{"compound": "Al₅N₂P₃", "space_group": "#160", "system": "-0.8% uniaxial strain parallel to [112̄0]", "method": "DFT-r2SCAN", "remark": "without LO-TO splitting", "highest zone-center phonon [cm-1]": 751}
{"compound": "RuPtCuAl", "space_group": "#216", "method": "N12", "density of states within about 0.2 eV of the Fermi level [states/eV per atom]": 0.879, "mean Fermi velocity [10⁵ m/s]": 3.538, "shear modulus (Hill average) [GPa]": 82.93, "Young's modulus (Hill average) [GPa]": 219.7, "elastic constant C11 [GPa]": 278.4, "elastic constant C12 [GPa]": 173.3}
{"compound": "SiGe", "space_group": "#187", "method": "PET-OMat-S (machine-learned potential)", "volume [Å³/atom]": 22.0}
{"compound": "Au₂AgCuIn₂", "space_group": "#5", "method": "MACE-MPA-0 (machine-learned potential)", "lowest optical phonon at the zone centre (negative if imaginary) [cm⁻¹]": 23.31}
{"compound": "Au3Al2GaSe6", "space_group": "C2/m", "method": "DFT-r2SCAN", "electron effective mass [m_e]": 0.15}
{"compound": "TaMoCuPt", "space_group": "#47", "system": "lattice parameters set to TaMoIrPt values", "method": "r²SCAN+SOC", "calculated band gap [eV]": 0.00}
{"compound": "2-MnP₄", "space_group": "#2", "method": "r²SCANh", "volume [Å³/atom]": 14.4, "experiment": "volume = 14.61 Å³/atom (diffraction)"}
{"compound": "AgTaO₃", "space_group": "#12", "system": "(010) plane strained biaxially by +1.6%, remaining dimensions unchanged", "method": "HISS", "calculated smallest direct gap [eV]": 3.921}
{"compound": "BaAl₂AgGe", "space_group": "#107", "method": "PET-MAD-S 1.6 (machine-learned potential)", "bulk modulus [GPa]": 57}
{"compound": "MgTi₂Rh", "space_group": "#99", "system": "at a pressure of 6 GPa", "method": "DFT-r2SCAN", "density of states within about 0.2 eV of the Fermi level [states/eV per atom]": 0.419, "mean Fermi velocity [10⁵ m/s]": 3.796}
{"compound": "ScTiP2", "space_group": "I41/amd", "method": "PBEsol+DMFT", "calculated band gap [eV]": 0.00}
{"compound": "Ga₂AlBP₄", "space_group": "#156", "system": "+1.5% (101̄0) biaxial strain", "method": "DFT-PBEsol", "energy relative to the unstrained cell [meV/atom]": 5.344, "mean in-plane stress, positive in tension [GPa]": 3.109}
{"compound": "MoGeAs", "space_group": "#153", "method": "r²SCAN+rVV10", "formation energy [eV/atom]": 0.12}
{"compound": "PtAu₂Zn", "space_group": "#99", "method": "DFT-PBEsol", "lowest optical phonon at the zone centre (negative if imaginary) [cm⁻¹]": 59.61, "resistivity from phonons at 300 K (in the basal plane) [μΩ cm]": 4.897, "resistivity from phonons at 300 K (along c) [μΩ cm]": 4.596, "electron-phonon coupling constant λ": 0.215, "electrons' mean free path at 300 K [nm]": 22.08}
{"compound": "HfTaAl2", "space_group": "Cmmm", "method": "DFT-HSE06", "calculated band gap [eV]": 0.00}
{"compound": "AlB₄Sb₅", "space_group": "#160", "method": "DFT-PBEsol", "density of states within about 0.2 eV of the Fermi level [states/eV per atom]": 0.139}